According to BLYP, orthorhombic BaZnF4 (Cmc21) has an electronic contribution to the dielectric constant of 2.43.
At the LDA level, cubic perovskite BaZrO3 shows an electronic contribution to the dielectric constant of 4.91. Measurements on it find an electronic permittivity of 4.
At the HSE06+D3 level, chalcopyrite AgGaS2 (I-42d) shows an electronic contribution to the dielectric constant of 5.77. As measured, it has an electronic permittivity of 5.7 (optical reflectivity).
According to GGA-PBE, 3C-GaP has an electronic contribution to the dielectric constant of 10.6. Experiment gives it an electronic permittivity of 9.08.
According to HSE, tetragonal CuN3 (I41/a) (r2SCAN-optimized structure) (remark: on the structure from r²SCAN) has an electronic contribution to the dielectric constant of 4.45.
At the HSEsol level, cubic SrCl2 shows an electronic contribution to the dielectric constant of 2.81. When it is measured, the electronic permittivity is 2.86 (single crystal, 300 K, from classical oscillator fit to measured reflectivity, far-infrared reflectivity).
At the B3LYP level, CdI2-type CoBr2 (remark: it relaxed far from the starting structure) shows an electronic contribution to the dielectric constant of 2.81.
According to r²SCAN, β-LiGaO2 (r2SCAN+rVV10 optimized structure) has an electronic contribution to the dielectric constant of 3.11. When it is measured, the electronic permittivity is 2.99 (along a, spectroscopic ellipsometry).
At the r²SCAN level, cubic SrF2 shows an electronic contribution to the dielectric constant of 2.16. Measurements on it find an electronic permittivity of 2.07 (fluorite, 80 K).
According to r²SCAN+D3, Sr2YTaO6 (P21/c) has an electronic contribution to the dielectric constant of 4.04.
At the r²SCAN level, cubic Sc2O3 (Ia-3) (r2SCAN+rVV10 optimized structure) shows an electronic contribution to the dielectric constant of 4.26. Experiment gives Sc2O3 (Ia-3) an electronic permittivity of 3.96 (square of refractive index).
According to r²SCAN0, pyrite FeS2 (Pa-3) has an electronic contribution to the dielectric constant of 8.11. When it is measured, the electronic permittivity is 19.8 (298 K).
According to revPBE, Y3Ga5O12 (Ia-3d) has an electronic contribution to the dielectric constant of 4.18. In the lab, it shows an electronic permittivity of 3.72 (garnet).
At the r²SCAN level, cubic SrTiO3 (geometry optimized at the r²SCAN-D4 level) shows an electronic contribution to the dielectric constant of 5.63. When SrTiO3 (Pm-3m) is measured, the electronic permittivity is 5.1 (cubic perovskite, single crystal, ellipsometry).
At the LDA level, BaSm2Ti4O12 (Pm) shows an electronic contribution to the dielectric constant of 6.17.
According to r²SCAN, orthorhombic KClO4 has an electronic contribution to the dielectric constant of 2.19.
According to r²SCAN, orthorhombic Li2GeO3 (Cmc21) (geometry optimized at the r²SCAN-D4 level) has an electronic contribution to the dielectric constant of 2.87.
According to r²SCANh, YAG (Y3Al5O12) has an electronic contribution to the dielectric constant of 3.30. When it is measured, the electronic permittivity is 3.5 (garnet).
At the revPBE level, ZrSiO4 (I41/amd) shows an electronic contribution to the dielectric constant of 4.17. In experiments on it, the electronic permittivity is 3.84 (zircon, at optical frequencies, approximate).
At the BLYP level, cubic ZrTe3O8 (Ia-3) shows an electronic contribution to the dielectric constant of 4.42.
At the revPBE level, 7M-Ca2Ta2O7 shows an electronic contribution to the dielectric constant of 4.59.
At the B3LYP level, columbite CaNb2O6 shows an electronic contribution to the dielectric constant of 4.07.
At the revPBE+D3 level, orthorhombic InBr (Cmcm) shows an electronic contribution to the dielectric constant of 7.73. When it is measured, the electronic permittivity is 6.5.
According to LDA, trigonal Sr3Ga3TaSi2O14 (P321) has an electronic contribution to the dielectric constant of 3.50.
At the r²SCAN level, Pb5(PO4)3Cl (P63/m) (on the r2SCAN+rVV10 structure) shows an electronic contribution to the dielectric constant of 4.15.
At the r²SCAN with independent particles and HSE06's gap level, orthorhombic Bi2ZnB2O7 (Pba2) (r2SCAN-optimized structure) shows an electronic contribution to the dielectric constant of 4.16.
According to revPBE+D3, triclinic Ag6Mo10O33 (P-1) (remark: D3 may have made this false) has an electronic contribution to the dielectric constant of 5.18.
According to BLYP, columbite-type MgNb2O6 has an electronic contribution to the dielectric constant of 4.79.
According to HSEsol, rock-salt YbS (Fm-3m) has an electronic contribution to the dielectric constant of 7.09.
According to HSE06+D3, xenotime TbPO4 has an electronic contribution to the dielectric constant of 3.04.
According to r²SCAN+rVV10, wurtzite CdSe (P63mc) has an electronic contribution to the dielectric constant of 6.42. Experiment gives it an electronic permittivity of 6.
At the r²SCANh level, fluorite CaF2 shows an electronic contribution to the dielectric constant of 2.14. Measurements on it find an electronic permittivity of 2.02 (295 K, infrared reflectivity).